Crystal; Space group; Case; Theory; Remark; Result; experiment
monoclinic Mg₂SnSi₂O₈; C2/m; -; r2SCAN; -; ΔH_f -2.64 eV atom⁻¹; -
Al3P2As; P3m1; at 2 GPa; PBEsol; without LO-TO splitting; highest phonon wavenumber at q = 0 (without LO–TO splitting) 446 cm⁻¹; -
orthorhombic AgCu₄CoSn₂; Pmm2; -; PET-OMat-S (machine-learned potential); -; "polycrystalline shear modulus in the Voigt-Reuss-Hill approximation 29.34 GPa; Young's modulus E in the Hill approximation 80.53 GPa; Hill-averaged Poisson ratio 0.372; speed of sound (longitudinal, polycrystalline) 3.974 km s⁻¹; transverse wave speed c_T in a polycrystalline solid 1.793 km s⁻¹; Debye temperature (elastic) 244.2 K"; -
InAlAsSb; P4/mmm; -; r2SCAN; -; "N(E) within ~0.2 eV of E_F 0.541 states/eV per atom; mean Fermi speed 6.997 10⁵ m/s"; -
trigonal HfZrSiSe₆; P3m1; -; LAK; doubtful: it includes the strain energy of another functional's geometry; ΔH_f -0.44 eV atom⁻¹; -
NiBiNO; P4/nmm; at 12 GPa; BLYP; -; N(E) within ~0.2 eV of E_F 0.242 states/eV per atom; -
cubic Ba₂WTiO₆; Fm3̄m; -; PBEsol; -; volume 12.8 Å^3/atom; -
GeSc₂Se₄; -; 2D form; HSE12s; doubtful; E_vac − E_CBM 4.86 eV; -
cubic CaMgAu₄; F4̄3m; -; SevenNet-0 (machine-learned potential); -; "polycrystalline shear modulus in the Voigt-Reuss-Hill approximation 9.71 GPa; Young's modulus E in the Hill approximation 28.12 GPa; elastic constant C11 101.0 GPa; elastic constant C12 82.87 GPa; elastic constant C44 10.15 GPa; Hill-averaged Poisson ratio 0.447"; -
AuBiF6; Fm-3m; -; SevenNet-l3i5 (machine-learned potential); -; ΔH_f -1.66 eV atom⁻¹; -
tetragonal MgHF; P4/nmm; -; r2SCAN; -; volume 9.4 Å^3/atom; -
rhombohedral SnS₂; R3̄m; at a pressure of 3 GPa; HSE06+D3(BJ); -; calculated energy band gap 2.00 eV; SnS2 (CdI2 type, berndtite, P-3m1) at ambient pressure: band gap = 2.2 eV
rhombohedral CuCN; R3m; -; TASK; -; calculated direct band gap 2.973 eV; -
hexagonal La₂PtAs₂; P6₃/mmc; -; PET-OMAD-S (machine-learned potential); -; lowest zone-center optical phonon frequency (negative if imaginary) -28.47 cm⁻¹; -
rhombohedral RbTmO₂; R3̄m; -; PBEsol; -; magnetic moment 0.50 μ_B/atom; -
cubic MnCo₂; Fd3̄m; in the TiCo₂ lattice; SCAN; -; magnetic moment 2.42 μ_B/atom; -
cubic He; Fm3̄m; -; HISS; -; conduction-band effective mass 1.09 m₀; -
cubic Zr₆AgAu; Pm3̄; -; PET-MAD-S 1.6 (machine-learned potential); -; lowest zone-center optical phonon frequency (negative if imaginary) 82.22 cm⁻¹; -
Ti2Nb4Ni9; P-1; -; MACE-MPA-0 (machine-learned potential); without LO-TO splitting; highest phonon wavenumber at q = 0 (without LO–TO splitting) 235 cm⁻¹; -
cubic Sn; Pm3̄m; -; LDA (VWN); -; calculated energy band gap 0.00 eV; Sn (α): band gap = 0.0 eV (300 K, direct)
MnGa2Se4; I-4; +1% uniaxial strain along [001]; N12; -; volume 24.5 Å^3/atom; unstrained MnGa2Se4 (I-4): volume = 24.76 Å³/atom (diffraction)
rhombohedral Ba₂IrAu; R3m; under biaxial strain of -2.4% in the (0001) plane; r2SCAN; -; volume 37.4 Å^3/atom; -
tetragonal Ba₂Pt₂Pd₂P₃; I4̄m2; in the Ca₂Pt₂Pd₂P₃ lattice; PBEsol; -; N(E) within ~0.2 eV of E_F 0.505 states/eV per atom; -
orthorhombic CS₂; Pnma; at a pressure of 2 GPa; HSE06+D3; -; "maximum first-shell bond length around sulfur 1.540 Å; volumetric change -22.69 %"; -
monoclinic Mo₅Cr; C2/m; -; MACE-MPA-0 (machine-learned potential); -; "polycrystalline shear modulus in the Voigt-Reuss-Hill approximation 108.0 GPa; Young's modulus E in the Hill approximation 288.6 GPa; Hill-averaged Poisson ratio 0.337; speed of sound (longitudinal, polycrystalline) 6.705 km s⁻¹; transverse wave speed c_T in a polycrystalline solid 3.328 km s⁻¹; Debye temperature (elastic) 449.9 K"; -
monoclinic Sr₄Hf₃TiO₁₁; Pm; -; PBEsol; -; volume 13.9 Å^3/atom; -
orthorhombic CrIr₅; Cmmm; uud state; PBEsol; -; calculated energy band gap 0.00 eV; -
Ge2BiSc3Te8; Pm; +0.5% uniaxial strain along [010]; r2SCAN+rVV10; -; "elastic strain energy 0.124 meV per atom; uniaxial normal stress (compression negative) 0.290 GPa"; -
hexagonal KLuS₂; P6₃/mmc; -; r2SCAN; -; volume 24.8 Å^3/atom; KLuS2 (R-3m): volume = 24.61 Å³/atom (301 K, diffraction)
orthorhombic Co₂PtNi; Pmma; -; vdW-DF; -; "N(E) within ~0.2 eV of E_F 1.067 states/eV per atom; near-E_F spin polarization -55.11 %; maximum spin magnetic moment on a single atom 1.702 μB"; -
trigonal RuCu₃Al₆; P3m1; -; HSE06; -; ΔH_f -0.38 eV atom⁻¹; -
monoclinic Cs₂UO₂I₄; C2/m; -; PBEsol; doubtful; "orientationally averaged electronic relative permittivity ε_r,∞ 3.868; static refractive index n(0) averaged over directions 1.967"; -